First-principles data

GaAlP2 in P3m1 was studied in GGA-PBEsol, where its electron effective mass m* equals 0.28 m_e. Ga2AlP2Sb in Cm was studied in LDA, where its computed minimum vertical band gap equals 0.819 eV. Within LDA, Ti₃Pt in Pm3̄n is found to have an average volume per atom of 15 Å³ per atom. Measurements on it find a volume of 15.91 Å³/atom (diffraction). Within GGA-PBEsol, RhPtIr₂ in P4/mmm is found to have an E_f of 0.3 eV atom⁻¹. Within PET-OMAD-S (machine-learned potential), BeO in P42/mnm is found to have an average lattice thermal conductivity at room temperature of 181.6 W/m-K, a basal-plane (⊥ c) lattice thermal conductivity at room temperature of 146.9 W/m-K, a κL,c(300 K) of 250.8 W/m-K and an average κL at room temperature (isotopically pure) of 183.0 W/m-K. Experiment gives BeO (P63mc) a thermal conductivity of 370 W/(m K) (300 K). Experiment gives BeO (bromellite, P63mc) a thermal conductivity of 370 W/(m K) (in the basal plane). Experiment gives BeO (wurtzite, P63mc) a thermal conductivity of 260 W/(m K). Mo₂CSi in P6̄m2 was studied in SevenNet-l3i5 (machine-learned potential), where its average volume per atom equals 13 Å³ per atom. Zn₄Te₃S in P4̄3m was studied in PET-OMAD-S (machine-learned potential), where its VRH shear modulus G equals 24.67 GPa, its Hill Young's modulus EH equals 64.15 GPa, its frequency of the highest optical mode at Γ in the computed cell equals 258.2 cm⁻¹, its energy of mixing ΔE_mix (reference states: ZnTe and ZnS, both in space group F4̄3m) equals 40.52 meV atom⁻¹, its isotropic Poisson ratio (VRH) equals 0.300 and its isotropic aggregate VP equals 3.972 km/s. Cu₂AlInTe₄ in I4̄ was studied in PET-OMAD-S (machine-learned potential), where its average volume per atom equals 28 Å³ per atom.